First-principles data

## ordered Hf0.25Zr0.75O2 [#21]
PBEsol results
mean atomic volume: 14 Å³/atom

## gaspéite (NiCO3), FM state
PBE results
mean atomic volume: 9 Å³/atom
experiment: NiCO3 (R-3c): volume = 9.05 Å³/atom (diffraction)

## SbSI [#62], ε_[001] = +1.5%, uniaxial
PET-OMAD-S+D3(BJ) (machine-learned potential) results
mean atomic volume: 26 Å³/atom
experiment: unstrained SbSI (Pnma): volume = 29.49 Å³/atom (diffraction)

## LuCu2Li [#225]
PBEsol results
mean atomic volume: 16 Å³/atom